Calculated properties

formula & symmetry & system & theory & remark & result & measured \\
\hline
InAg$_{2}$SbSe$_{4}$ & I$\bar{4}$m2 & biaxially strained by -0.5% in the (001) plane & CHGNet 0.3.0 (machine-learned potential) & - & cell volume per atom 23.8 Å^3/atom & - \\
C30H18 & C2/c & - & r2SCAN+D3(BJ) & - & electron effective mass 1.20 m0 & - \\
TaBiS$_{4}$ & P2/m & - & DFT (LDA) & - & Hill-averaged shear modulus G$_{H}$ 31.78 GPa; E$_{VRH}$ 77.23 GPa; Poisson's ratio from the Hill-averaged bulk and shear moduli 0.215 & - \\
In$_{3}$MgBa$_{4}$ & R$\bar{3}$m & - & DFT-PBEsol & - & incompressibility 24 GPa & - \\
VCo4Al3 & P4/mmm & - & DFT-PBEsol & - & average DOS within approximately ±0.2 eV of the Fermi level 0.703 states/eV per atom; spin polarization around the Fermi energy 46.71 %; largest on-site spin moment 0.633 μ_B & - \\
Ni$_{4}$Pt$_{2}$FeMn & Pmm2 & - & DFT-PBEsol & - & unit-cell parameter a 3.623 Å; b lattice parameter 3.667 Å; lattice parameter c 7.269 Å; calculated density 12.65 g/cc; mean nearest-neighbour distance 2.523 Å; shortest Ni nearest-neighbour distance 2.486 Å & - \\
InGaAl4Bi2Sb4 & Cm & - & DFT-HSE06 & - & average distance from the Bi site to its 4 nearest neighbors 2.766 Å & - \\
dolomite MgCaC$_{2}$O$_{6}$ & R$\bar{3}$ & -0.8% [11$\bar{2}$0] uniaxial strain & DFT-r2SCAN & - & cell volume per atom 10.6 Å^3/atom & unstrained MgCaC2O6 (R-3): volume = 10.65 Å³/atom (diffraction) \\
CO$_{2}$-III & Cmce & external pressure of 2 GPa & DFT-r2SCAN & - & calculated minimum direct band gap 7.939 eV & - \\
Sr$_{2}$SeTe & P4/nmm & - & DFT-r2SCAN & - & calculated electronic band gap 2.36 eV & - \\
CuAlBaTe$_{2}$Se & Cmc2$_{1}$ & - & PET-OMat-S (machine-learned potential) & - & enthalpy of formation -0.78 eV/atom & - \\
Fe3Mn2Pt4Au3 & P2/m & - & DFT-HSE06 & - & calculated electronic band gap 0.00 eV & - \\
Zn$_{3}$HgCdSe$_{5}$ & R3m & - & DFT-HSE06 & - & calculated minimum direct band gap 1.124 eV & - \\
TiZn$_{2}$Ag$_{4}$GeTe$_{8}$ & C2 & - & DFT-HSE06 & - & calculated electronic band gap 1.31 eV & - \\
Au$_{2}$TlSb & P4/mmm & - & DFT (LDA) & - & average DOS within approximately ±0.2 eV of the Fermi level 0.420 states/eV per atom; mean Fermi velocity ⟨v$_{F}$⟩ 10.12 10⁵ m/s & - \\
BaSbO$_{3}$ & Pm$\bar{3}$m & external pressure of 2 GPa & DFT-r2SCAN & - & unit-cell parameter a 4.213 Å; calculated density 6.820 g/cc; mean nearest-neighbour distance 2.281 Å; average distance from the Sb site to its 6 nearest neighbors 2.106 Å & - \\
HgPb$_{3}$Te$_{4}$ & P4/mmm & external pressure of 6 GPa & vdW-DF-cx & - & cell volume per atom 29.5 Å^3/atom & - \\
scheelite-type BaWO4 & I41/a & - & DFT-r2SCAN & - & calculated electronic band gap 5.14 eV & - \\
In$_{2}$B$_{4}$PSb$_{5}$ & P3m1 & +1.5% (0001) biaxial strain, out-of-plane dimension fixed & DFT (LDA) & - & average DOS within approximately ±0.4 eV of the Fermi level 0.348 states/eV per atom & - \\
Al$_{3}$Co$_{4}$Ge & Pmmm & -3% strain along the [001] axis, no transverse cell relaxation & WC & - & magnetic moment 0.15 μ_B/atom & - \\
Cd5STe4 & Imm2 & - & DFT-PBEsol & - & enthalpy of formation -0.41 eV/atom & - \\
In$_{4}$Pd$_{5}$Ni & C2/m & - & PET-OMat-S (machine-learned potential) & - & lowest zone-centre optic mode frequency (negative when imaginary) 24.18 cm-1 & - \\
Al$_{6}$Ru$_{2}$Mo & Fmmm & biaxially strained by +0.5% in the (001) plane & SevenNet-l3i5 (machine-learned potential) & - & E$_{strain}$ 0.398 meV per atom; average of the two in-plane principal stresses (tension taken as positive) 0.922 GPa & - \\
In2SbAs & P-4m2 & -0.5% uniaxial strain along [110] & DFT-r2SCAN & - & avg. transverse strain ε$_{T}$ 0.193 % & - \\
Pb$_{4}$RhIr & P4/mmm & - & DFT-r2SCAN & - & cell volume per atom 24.3 Å^3/atom & - \\
Sn$_{2}$Cu$_{4}$MgSr & R$\bar{3}$m & - & DFT-r2SCAN & - & calculated density 6.566 g/cc; mean nearest-neighbour distance 2.667 Å; unit-cell parameter a 4.417 Å; lattice parameter c 27.10 Å; average first-shell bond length around the Cu site 2.825 Å & - \\
L12 FeNi$_{3}$ & - & biaxially strained by +1.5% in the (111) plane & EAM (force field) & - & E$_{strain}$ 8.696 meV per atom; average of the two in-plane principal stresses (tension taken as positive) 8.196 GPa & - \\
GdNiP2 & P4/nmm & - & PBEsol+DMFT & - & long-time d-shell moment in the paramagnet (maximum over sites) 0.105 μ_B; largest unscreened (instantaneous) d-shell local moment 1.002 μ_B; effective mass enhancement 1.193 & - \\
Rb2MgIBr3 & Immm & - & PET-MAD-S 1.6+D3(BJ) (machine-learned potential) & - & Hill-averaged shear modulus G$_{H}$ 8.49 GPa; E$_{VRH}$ 22.01 GPa; Poisson's ratio from the Hill-averaged bulk and shear moduli 0.296; longitudinal wave velocity of the polycrystalline aggregate 2.842 km/s; shear sound speed (polycrystalline) 1.529 km/s; θ$_{D}$ from elastic constants 152.9 K & - \\
PO$_{2}$ & P2$_{1}$/c & - & r2SCAN+D3(BJ) & - & electron effective mass 1.17 m0 & - \\
W$_{3}$Ta$_{2}$N$_{5}$ & Amm2 & biaxially strained by +2% in the (001) plane & DFT-r2SCAN & - & maximum first-shell N–neighbour separation r$_{max}$ 2.251 Å; strain component in the direction normal to (001) -1.292 % & - \\
Au$_{4}$RuSc$_{5}$ & P4/mmm & - & PET-OMat-S (machine-learned potential) & without LO-TO splitting & top zone-centre optical mode 300 cm-1 & - \\